Computed values

Q: What does PBEsol give for rhombohedral Y3AlSb4 in R3m?
A: The volume is 37.2 Å³/atom.

Q: What does PBEsol give for BaAgSeF in P4/nmm?
A: The volume is 21.5 Å³/atom.

Q: What does PBEsol give for orthorhombic TaZrC2 in Pmmn?
A: The volume is 11.7 Å³/atom.

Task: estimate the r2SCAN+D3(BJ) result for triclinic C4F12P2 in P-1 (remark: doubtful).
Answer: volume 13.4 Å³/atom

Task: estimate the PBEsol result for Mg4TeSe3 in P63mc.
Answer: volume 27.8 Å³/atom

Task: estimate the Stillinger-Weber (force field) result for Zn2Hg3Te5 in I-4m2.
Answer: volume 31.5 Å³/atom

Q: What does BEEF-vdW give for trigonal Hf3ZrS5Te3 in P3m1?
A: The volume is 27.5 Å³/atom.

Q: What does r2SCAN give for monoclinic Sr2PdSn3 in Cm?
A: The volume is 27.7 Å³/atom.

Task: estimate the r2SCAN result for D019 Mn3Ge (under biaxial strain of +2.4% in the (11-20) plane).
Answer: volume 14.7 Å³/atom

Q: What does r2SCAN give for hexagonal Cs6AgAuO2 in P-6m2?
A: The volume is 39.1 Å³/atom.

Task: estimate the MS-PBEl result for 3R-CuAlO2 (+2% uniaxial strain parallel to [0001]).
Answer: volume 10.2 Å³/atom
Experiment gives unstrained CuAlO2 (R-3m) a volume of 10.04 Å³/atom (diffraction).

Task: estimate the r2SCAN result for monoclinic InZn4Al2 in C2/m.
Answer: volume 16.8 Å³/atom

Q: What does r2SCAN give for tetragonal AgHg2GaSe4 in I-42m?
A: The volume is 27.2 Å³/atom.

Q: What does LDA give for rhombohedral Mg2SSe in R-3m?
A: The volume is 18.2 Å³/atom.

Task: estimate the PET-OMAD-S (machine-learned potential) result for tetragonal GeSi5 in I-4m2.
Answer: volume 20.4 Å³/atom

Q: What does PBEsol give for rhombohedral CrMo3Ru2 in R-3m (under biaxial strain of +2.4% in the (11-20) plane)?
A: The volume is 14.8 Å³/atom.

Q: What does BEEF-vdW give for monoclinic Sn2Sb2Te5 in Cm?
A: The volume is 36.0 Å³/atom.

Task: estimate the PBEsol result for hexagonal YCu in P6_3/mmc.
Answer: volume 21.7 Å³/atom

Task: estimate the r2SCAN result for tetragonal RuCu in P4/nmm.
Answer: volume 12.7 Å³/atom

Q: What does PBEsol give for tetragonal Hf2ZnCd in P4/mmm?
A: The volume is 18.7 Å³/atom.

Task: estimate the r2SCAN result for tetragonal CaTiNbIr2 in I-4m2.
Answer: volume 20.0 Å³/atom

Q: What does PBEsol give for orthorhombic CdHg2Se3 in Cmc2_1?
A: The volume is 28.6 Å³/atom.

Task: estimate the r2SCAN result for trigonal Ru2CuAl6 in P-3m1.
Answer: volume 16.3 Å³/atom

Q: What does PBEsol give for ZrHfNbN3 in P3m1?
A: The volume is 11.2 Å³/atom.

Task: estimate the HSE06 result for Sn3SSeTe in I4mm.
Answer: volume 28.6 Å³/atom

Task: estimate the rVV10 result for ZrMo3S6Te2 in P3m1.
Answer: volume 21.3 Å³/atom

Task: estimate the HSE06 result for orthorhombic Nb5Al in Cmmm.
Answer: volume 17.5 Å³/atom

Task: estimate the PET-MAD-S 1.6 (machine-learned potential) result for AgCl3 in R-3m.
Answer: volume 26.9 Å³/atom

Q: What does PET-OMat-S (machine-learned potential) give for tetragonal Sr2K2NiO2Se2 in I4/mmm?
A: The volume is 21.8 Å³/atom.

Q: What does SG4 give for tetragonal CoGe2 in I4/mcm?
A: The volume is 13.5 Å³/atom.

Q: What does SevenNet-l3i5 (machine-learned potential) give for AlB2-type ZrB2 in P6/mmm (-1.6% uniaxial strain parallel to [1-100])?
A: The volume is 10.3 Å³/atom.
Experimentally, unstrained ZrB2 (P6/mmm) has a volume of 10.18 Å³/atom (diffraction).

Task: estimate the HSE06 result for monoclinic YNbO4 in P2/c (-2.4% uniaxial strain parallel to [100]).
Answer: volume 12.0 Å³/atom
Experiment gives unstrained YNbO4 (C2/c) a volume of 12.36 Å³/atom (diffraction).